SiO2 (P6_222)
functional: GGA-PBEsol
theoretical smallest valence-to-conduction band gap at the same k-point: 5.654 eV
experimental value: SiO2 (P42/mnm): optical gap = 8.75 eV (single crystal, 290 K, optical absorption threshold)

Pb4SSe2Te (I-4m2)
functional: HSE06
theoretical smallest valence-to-conduction band gap at the same k-point: 0.585 eV

VTl2SCl5 (I4mm), in the Tl2TaSCl5 lattice
functional: HSE06
theoretical smallest valence-to-conduction band gap at the same k-point: 2.235 eV
reciprocal of the direction-averaged inverse hole effective mass: 0.844 m0

MgCaGe2P4 (I-4)
functional: HSE06
theoretical smallest valence-to-conduction band gap at the same k-point: 1.759 eV
reciprocal of the direction-averaged inverse hole effective mass: 0.377 m0

CdHg3S4 (R3m), +2.4% uniaxial strain along [11-20]
functional: GAM
remark: doubtful: the gap is so narrow that the bands may be crossed or inverted
theoretical smallest valence-to-conduction band gap at the same k-point: 0.073 eV

α-SnSe, shear strain of +2.4% between the [100] and [010] directions
functional: LDA
theoretical smallest valence-to-conduction band gap at the same k-point: 0.504 eV
experimental value: unstrained SnSe (orthorhombic (GeS-type, Pnma)): smallest direct gap = 1.07 eV (single crystal, 20 K, photoreflectance)

C2H12F6N6Ti (C2/m), -1.2% biaxial strain in the (001) plane
functional: HSE06+D3
theoretical smallest valence-to-conduction band gap at the same k-point: 4.407 eV
strain energy Es: 0.689 meV atom⁻¹
avg. in-plane stress (+ = tension): -0.922 GPa

Ge2S3H2 (R-3), +1.5% biaxial strain parallel to (0001), zero out-of-plane strain
functional: MN12-SX
theoretical smallest valence-to-conduction band gap at the same k-point: 3.368 eV

tetragonal scheelite NbLuO4
functional: HSE06
theoretical smallest valence-to-conduction band gap at the same k-point: 5.584 eV

ordered Ba0.25Sr0.75O2 (Fmmm)
functional: evGW0@PBEsol
theoretical smallest valence-to-conduction band gap at the same k-point: 5.203 eV

TaYN2O (Fmmm)
functional: r²SCAN
theoretical smallest valence-to-conduction band gap at the same k-point: 1.405 eV
experimental value: TaYN2O (alloy, Pnma): band gap = 2.1 eV (diffuse reflectance)

Kr (Fm-3m), pressurized to 6 GPa
functional: r²SCAN+D3(BJ)
theoretical smallest valence-to-conduction band gap at the same k-point: 8.562 eV
experimental value: Kr (solid, Fm-3m) at ambient pressure: band gap = 11.6 eV (single crystal)

Fr9SbAs2 (Immm)
functional: HSE06
theoretical smallest valence-to-conduction band gap at the same k-point: 0.622 eV

CaH2S2 (P-3m1)
functional: r²SCAN+rVV10
theoretical smallest valence-to-conduction band gap at the same k-point: 4.235 eV

NaB6C (Amm2), +3% biaxial strain in the (001) plane
functional: HSE06
theoretical smallest valence-to-conduction band gap at the same k-point: 2.437 eV
reciprocal of the direction-averaged inverse hole effective mass: 0.418 m0
strain energy Es: 19.87 meV atom⁻¹
avg. in-plane stress (+ = tension): 12.78 GPa

AgAlSe2 (Pna21), on the lattice of AgAlS2
functional: GGA-PBEsol
remark: doubtful: a control may not isolate what it is meant to, or may not be quite as described
theoretical smallest valence-to-conduction band gap at the same k-point: 1.831 eV
experimental value: unstrained AgAlSe2 (I-42d): band gap = 2.55 eV

KNbO3 (potassium niobium oxide) (Pm-3m), uniaxial [001] strain of +3%
functional: vdW-DF-C09
theoretical smallest valence-to-conduction band gap at the same k-point: 2.015 eV

SiS2 (P42/nmc)
functional: HSE06+D3(BJ)
theoretical smallest valence-to-conduction band gap at the same k-point: 2.925 eV

C10H12N2O8S2 (P-1), at 1 GPa
functional: r²SCAN+rVV10
theoretical smallest valence-to-conduction band gap at the same k-point: 3.901 eV

Pb2Zr3O8 (lead zirconium oxide) (C2/m)
functional: HSE06
theoretical smallest valence-to-conduction band gap at the same k-point: 4.686 eV

IrN2 (P21/c), +1% uniaxial strain along [010], other dimensions held
functional: HSE06
theoretical smallest valence-to-conduction band gap at the same k-point: 1.794 eV
reciprocal of the direction-averaged inverse hole effective mass: 0.377 m0
strain energy Es: 2.435 meV atom⁻¹
σ (uniaxial, tension positive): 8.895 GPa

Zn2BeSe2Te (P3m1)
functional: DD-r²SCANH
theoretical smallest valence-to-conduction band gap at the same k-point: 1.957 eV

ZnHg2Cd2Se3S2 (Cm), +2% equibiaxial strain in (100)
functional: GGA-PBEsol
remark: doubtful: the gap is so narrow that the bands may be crossed or inverted
theoretical smallest valence-to-conduction band gap at the same k-point: 0.071 eV

Mg4ZnSeTe4 (Cm), +2.25% biaxial strain in the (001) plane, other dimensions held
functional: LDA
theoretical smallest valence-to-conduction band gap at the same k-point: 1.750 eV

CB4Cl6O (R3m), shear strain of +4.5% between the [0001] and [11-20] directions
functional: r²SCAN
theoretical smallest valence-to-conduction band gap at the same k-point: 4.634 eV

AgCdSbS4 (I-4), on the lattice of AgCdPS4
functional: RS-DDH
theoretical smallest valence-to-conduction band gap at the same k-point: 2.238 eV

AgSbS16F6 (C2/c)
functional: r²SCAN+D3(BJ)-ATM
theoretical smallest valence-to-conduction band gap at the same k-point: 2.929 eV

SnCsI2Br (Pmmm)
functional: HSE06@PBE
theoretical smallest valence-to-conduction band gap at the same k-point: 2.188 eV
experimental value: SnCsI2Br (alloy, Pm-3m): band gap = 1.41 eV (film, 295 K, diffuse reflectance)

MgCd3SeTe3 (Amm2)
functional: r²SCANh
theoretical smallest valence-to-conduction band gap at the same k-point: 1.662 eV

YKCl2Br2 (R3m)
functional: HSE06@PBE
theoretical smallest valence-to-conduction band gap at the same k-point: 5.659 eV

Ba3Sn2O7 (Cmmm), -2.4% biaxial strain in the (100) plane
functional: mBEEF
theoretical smallest valence-to-conduction band gap at the same k-point: 2.792 eV

SiC (P3m1), uniaxial [1-100] strain of +2%
functional: PBEsol+D3(BJ)
theoretical smallest valence-to-conduction band gap at the same k-point: 2.668 eV
experimental value: unstrained SiC (3C, F-43m): smallest direct gap = 5.8 eV (X5v-X1c critical point transition, assigned with band calculation, reflectivity)